SevenNet-l3i5 (machine-learned potential) gives D023 MnPd₃ [I4/mmm] a formation energy per atom of -0.24 eV atom⁻¹.
DFT (PBE) gives PtAg₃ [Pm3̄m] a formation energy per atom of 0.01 eV atom⁻¹.
PBE+U gives LiMnNi4O8 [I-4m2] a formation energy per atom of -1.29 eV atom⁻¹.
SevenNet-l3i5 (machine-learned potential) gives TbTe [P-6m2] a formation energy per atom of -1.33 eV atom⁻¹. In the lab, TbTe (Fm-3m) shows a formation enthalpy of -340 kJ/mol (powder, 298 K, EMF of concentration cells).
DFT-LDA predicts that ordered In₀.₅Al₀.₅Sb [P3m1] has a formation energy per atom of -0.11 eV atom⁻¹.
PBE+D3(BJ) predicts that ZrReS₃Te [P3m1] has a formation energy per atom of -0.67 eV atom⁻¹.
DFT (PBEsol) predicts that Mn₂CoNi [Pmmm] has a formation energy per atom of -0.03 eV atom⁻¹.
DFT (PBE) predicts that GePb2O6 [C2] has a formation energy per atom of -1.00 eV atom⁻¹.
DFT (PBE) predicts that PdRu₃Ge₂Si₂ [Pm] has a formation energy per atom of -0.44 eV atom⁻¹.
DFT-LDA gives BVCSi [R3m] a formation energy per atom of -0.03 eV atom⁻¹.
SevenNet-0 (machine-learned potential) gives SnSi9 [I-4] a formation energy per atom of 0.03 eV atom⁻¹.
DFT (PBEsol) predicts that Hf₆MoGa₂ [P6̄2m] has a formation energy per atom of -0.25 eV atom⁻¹.